Computed values

Within r²SCAN+U, rhombohedral CrF₃ in R-3c, rhombohedral is found to have a theoretical density of 3.90 g cm⁻³ and an E_hull (compound itself excluded from the hull) of -220 meV per atom. As measured, CrF3 (R-3c) has a density of 3.8 g/cm³ (288 to 298 K).
Within DFT-r2SCAN, tetragonal RbMnSb₂ in I4/mmm, tetragonal is found to have a magnetization M of 0.00 μ_B/atom.
Within DFT-r2SCAN, Rb2Cd5Sn3 in I4/mmm is found to have a theoretical density of 5.68 g cm⁻³, an E_hull (compound itself excluded from the hull) of 83 meV per atom, a cohesive energy of 1.77 eV per atom and a density of states at the Fermi level of 0.37 per eV per atom.
Within DFT-r2SCAN, orthorhombic SrCu₂As₄ in Fddd, orthorhombic is found to have a magnetization M of 0.00 μ_B/atom.
Fe6ZnGe6 in P6/mmm was studied in DFT-r2SCAN, where its enthalpy of formation equals 0.05 eV per atom.
rhombohedral Pb₂MgF₆ in R3, rhombohedral was studied in r²SCAN+rVV10, where its theoretical density equals 6.95 g cm⁻³ and its cohesive energy equals 4.41 eV per atom.
Within HSEsol, tetragonal NaTlTe₂ in I4/mcm, tetragonal is found to have an enthalpy of formation of -0.49 eV per atom.
Within r²SCAN+rVV10, tetragonal CaPt₂O₄ in P4₂/mmc, tetragonal is found to have a theoretical density of 9.07 g cm⁻³, an E_hull (compound itself excluded from the hull) of 136 meV per atom, a cohesive energy of 5.05 eV per atom and a density of states at the Fermi level of 0.66 per eV per atom.
LaIrSnGe2 in I4mm was studied in DFT-r2SCAN, where its V/N equals 21.7 A^3/atom.
Within DFT-r2SCAN, trigonal CaMg₃Zn₂P₄ in P-3m1, trigonal is found to have a V/N of 19.1 A^3/atom.
Within r²SCAN+rVV10, rhombohedral NaZrSe₂ in R-3m, rhombohedral is found to have a V/N of 22.2 A^3/atom.
tetragonal Rb₂SeBr₂F₄ in I4/mmm, tetragonal was studied in r²SCAN+rVV10, where its V/N equals 25.0 A^3/atom.
Within DFT (LDA), trigonal KAl(SO₄)₂ in P-3m1, trigonal (compare: structure) is found to have a theoretical Eg (LDA) of 5.93 eV.
Within PBEsol+DMFT at 600 K with a fixed double counting, paramagnetic, tetragonal Mn₅B₂P in I4/mcm, tetragonal (double counting: fixed, kelvin: 600) is found to have a DMFT bandgap Eg in the PM phase of 0.0 eV, a largest long-lived local moment along one axis in paramagnetic DMFT of 1.5 μ_B and a maximum DMFT instantaneous local moment √⟨m_z²⟩ of 2.36 μ_B.
Within DFT-PBE, tetragonal UMg₂Au₂ in I4/mmm, tetragonal is found to have a highest magnetic moment on any atom of 2.60 μ_B, a volume magnetization μ0M of 0.00 T, a Fermi-level spin polarization magnitude of 0.0 % and an energy of the lowest non-ferromagnetic order relative to the ferromagnetic state of -10 meV per magnetic atom.
Within DFT-HSE06, trigonal TmAgTe₂ in P3m1, trigonal (remark: 4f levels left out) is found to have a theoretical energy band gap of 1.74 eV.
tetragonal Nb₅Se₂ in I4/mmm, tetragonal was studied in DFT-r2SCAN, where its V/N equals 19.4 A^3/atom.
Within r²SCAN+rVV10, rhombohedral SiAsH in R3c, rhombohedral is found to have a V/N of 18.2 A^3/atom.
Within r²SCAN+U, Reuss's bound at 300 K, trigonal NaNiInF₆ in P312, trigonal is found to have a Reuss-averaged bulk modulus at 300 K from r2SCAN with a Hubbard U correction of 32.6 GPa.
orthorhombic BaCrPa₂N₅ in Immm, orthorhombic was studied in DFT-r2SCAN, where its modulus of rigidity equals 102 GPa and its elastic modulus (E) equals 258 GPa.
Within DFT-r2SCAN, Mg5Pt2Sn in R-3m is found to have an enthalpy of formation of -0.49 eV per atom.
orthorhombic Ba₅PtTlGa in Fmmm, orthorhombic was studied in DFT-PBE, where its theoretical density equals 5.94 g cm⁻³, its E_hull (compound itself excluded from the hull) equals 17 meV per atom, its cohesive energy equals 2.89 eV per atom and its density of states at the Fermi level equals 1.15 per eV per atom.
Within r²SCANh, delta-LiAlO₂ is found to have a theoretical energy band gap of 8.19 eV.
Within DFT-r2SCAN, rutile TiO₂ is found to have a V/N of 10.4 A^3/atom. In the lab, it shows a volume of 10.38 Å³/atom (diffraction).
Within optB88-vdW, As2Se2S in Cmc21 is found to have a V/N of 26.9 A^3/atom.
rhombohedral Ca₂Bi₂TeCl₅ in R3m, rhombohedral was studied in r²SCAN+rVV10, where its V/N equals 30.1 A^3/atom.
monoclinic Mg₂CdWN₄ in Pc, monoclinic was studied in DFT-r2SCAN, where its theoretical density equals 6.10 g cm⁻³ and its cohesive energy equals 4.70 eV per atom.
SrNiSn3 in I4mm was studied in DFT-PBE, where its theoretical density equals 6.61 g cm⁻³, its E_hull (compound itself excluded from the hull) equals -25 meV per atom, its cohesive energy equals 3.61 eV per atom and its density of states at the Fermi level equals 0.39 per eV per atom.
orthorhombic LiYSeS in P2₁2₁2₁, orthorhombic was studied in DFT-HSE06, where its theoretical minimum direct energy gap equals 2.91 eV.
rhombohedral Gd₅H₇S₄ in R3m, rhombohedral was studied in DFT-PBE, where its theoretical density equals 6.70 g cm⁻³, its E_hull (compound itself excluded from the hull) equals -7 meV per atom and its cohesive energy equals 4.22 eV per atom.
tetragonal ordered K₁.₂₅Na₀.₇₅O in P-42m, tetragonal was studied in DFT-HSE06, where its theoretical minimum direct energy gap equals 3.18 eV, its theoretical density equals 2.42 g cm⁻³ and its E_hull (compound itself excluded from the hull) equals 56 meV per atom.
rhombohedral ZnNiO₂ in R-3m, rhombohedral was studied in r²SCAN+U, where its highest magnetic moment on any atom equals 1.68 μ_B, its volume magnetization μ0M equals 0.00 T and its energy of the lowest non-ferromagnetic order relative to the ferromagnetic state equals -6 meV per magnetic atom.